DFT results

With DFT-r2SCAN, we obtain for N5U3 (R-3m) a calculated density of 12.42 g/cc, an energy relative to the most stable decomposition products of 56 meV per atom, an atomisation energy per atom of 6.65 eV atom⁻¹ and a D(E_F) of 0.57 per eV per atom.

With DFT-r2SCAN, we obtain for As2Mn2Zn (P4_2/nmc) a calculated band gap of 0.64 eV.

With r2SCAN+rVV10, we obtain for CrNb3Se8 (R3m) a calculated density of 6.06 g/cc, an atomisation energy per atom of 4.70 eV atom⁻¹ and a D(E_F) of 0.129 per eV per atom.

With DFT-r2SCAN, we obtain for the (0001) surface of La2MoO6 (P-3c1) an E_surf of 0.48 J m⁻².

Calculations on LuVBi2 (P21/m) with r2SCAN+rVV10 yield a net magnetic moment μ of 0.00 μB/atom.

Calculations on CrHf3N5 (C2/m) with DFT-r2SCAN yield a volume per atom of 11.2 Å³ per atom.

With DFT-r2SCAN, we obtain for N2W (P6_3/mmc) a volume per atom of 9.5 Å³ per atom. Experimentally, N2W (R-3m) has a volume of 13.18 Å³/atom (diffraction).

Calculations on N2Sr2Zn (I4/mmm) with DFT-r2SCAN yield a net magnetic moment μ of 0.00 μB/atom.